{"compound": "InCuAl2O4", "space_group": "P-6m2", "method": "AM05", "remark": "doubtful: the gap is so narrow that the bands may be crossed or inverted", "computed smallest direct gap [eV]": 0.046}
{"compound": "chalcopyrite zinc germanium diarsenide", "system": "uniaxially strained by +2.4% along [100]", "method": "GGA-PBEsol", "remark": "doubtful: the gap is so narrow that the bands may be crossed or inverted", "computed smallest direct gap [eV]": 0.044, "observed": "unstrained ZnGeAs2 (chalcopyrite, I-42d): band gap 1.15 eV (300 K)"}
{"compound": "InGa3P3As", "space_group": "R3m", "method": "M05", "computed smallest direct gap [eV]": 1.890}
{"compound": "Na4BaAs2", "space_group": "R-3m", "method": "HSE06 hybrid DFT", "computed smallest direct gap [eV]": 1.232}
{"compound": "MgB2GeO6", "space_group": "R-3", "method": "r2SCAN meta-GGA", "computed smallest direct gap [eV]": 5.480}
{"compound": "NaHg2InS4", "space_group": "Cm", "system": "with the lattice vectors of AgHg2InS4", "method": "AM05", "computed smallest direct gap [eV]": 0.736}
{"compound": "C4H8N3O4As", "space_group": "P1", "system": "P = 0.5 GPa", "method": "DFT-LDA", "computed smallest direct gap [eV]": 3.415}
{"compound": "Ba2OTe", "space_group": "P4/nmm", "system": "biaxially strained by -1% in the (001) plane", "method": "HSE06 hybrid DFT", "computed smallest direct gap [eV]": 2.641, "median energy of the optical transitions [eV]": 6.476, "energy relative to the unstrained cell [meV/atom]": 2.283, "mean in-plane stress, positive in tension [GPa]": -1.071, "observed": "Ba2OTe (P4/nmm): optical gap 2.93 eV (for light polarised perpendicular to c, at an unstated temperature, by optical absorption, on a thin flake of a single crystal)"}
{"compound": "Ag4SiGeS6", "space_group": "P1", "system": "uniaxial [100] strain of +2%, laterally clamped", "method": "HSE06 hybrid DFT", "computed smallest direct gap [eV]": 1.899}
{"compound": "C2H4N2Se2", "space_group": "P2_1/c", "method": "evGW0@r2SCAN", "computed smallest direct gap [eV]": 4.069}
{"compound": "BaSb3", "space_group": "P2_1/c", "system": "P = 2 GPa", "method": "GW (G0W0 from r2SCAN)", "computed smallest direct gap [eV]": 0.896}
{"compound": "C6H8N2O2", "space_group": "P2_1/c", "system": "biaxially strained by +2.4% in the (001) plane", "method": "RS-DDH", "computed smallest direct gap [eV]": 4.579}